DFT results

trigonal BeCd2S2Se [P3m1] was studied in HSE06, where its calculated direct band gap equals 2.522 eV. tetragonal ordered LiCl0.8Br0.2 [I4/mmm] (pressurized to 8 GPa) was studied in PBEsol, where its lowest optical-branch frequency at the BZ center (negative for an imaginary mode) equals 72.42 cm-1. Within PBEsol, orthorhombic Cr3HfN4 [Cmmm] is found to have a cell volume per atom of 9.4 A^3/atom. Within rSCAN, monoclinic ordered MnPS1.5Se1.5 [Cm] (under biaxial strain of -1.5% in the (001) plane) is found to have a net spin moment of 0.00 μB per atom. Within GFN1-xTB (tight binding), NbW2MoSe8 [P-6m2] (remark: doubtful: it relaxed to a cell whose proportions differ from the given one's by over 8%) is found to have a calculated E_gap of 0.00 eV. Measurements on BaCl2 (Fm-3m) find a volume of 32.95 Å³/atom (diffraction). cubic BaCl2 was studied in PBE, where its cell volume per atom equals 33.7 A^3/atom. La2VAlO6 [P4/mmm] was studied in PBEsol, where its cell volume per atom equals 11.2 A^3/atom. Within r2SCAN+D3(BJ), tetragonal AlAs3Ga2 [I-4m2] is found to have an effective mass of electrons of 0.09 m_e. trigonal C2GaV [P3m1] was studied in RPBE (remark: doubtful: it includes the strain energy of another functional's geometry), where its enthalpy of formation equals 0.39 eV per atom. monoclinic CdIn2Se2Te2 [C2] was studied in PBEsol+D3(BJ), where its K0 equals 38 GPa. Within MACE-MPA-0 (machine-learned potential), monoclinic ordered Hf0.5Zr0.5NbO4 [P2] is found to have a cell volume per atom of 12.5 A^3/atom. A 2D sheet of CuTe (isotropic in-plane strain of +4.5%) was studied in PBE, where its average nearest-neighbor distance equals 2.651 angstrom, its distance between the outermost atomic planes equals 3.673 angstrom, its minimum first-shell distance around Te equals 2.651 angstrom and its distance from Te to its farthest first-shell neighbor equals 2.684 angstrom. Within PET-OMat-S (machine-learned potential), KInPI [R3m] is found to have a lowest optical-branch frequency at the BZ center (negative for an imaginary mode) of 16.79 cm-1. Within PBEsol, rhombohedral ordered Mg0.625Zn0.375O [R3m] (under biaxial strain of -1.5% in the (0001) plane) is found to have a lattice strain perpendicular to the (0001) planes of 0.819 %. Within r²SCAN, tetragonal As6GaIn5 [P-4m2] is found to have a cell volume per atom of 27.5 A^3/atom. Within MACE-MPA-0 (machine-learned potential), tetragonal Au4S4Zr [I-42m] (remark: without LO-TO splitting) is found to have a highest optical phonon frequency at Γ of 288 cm-1.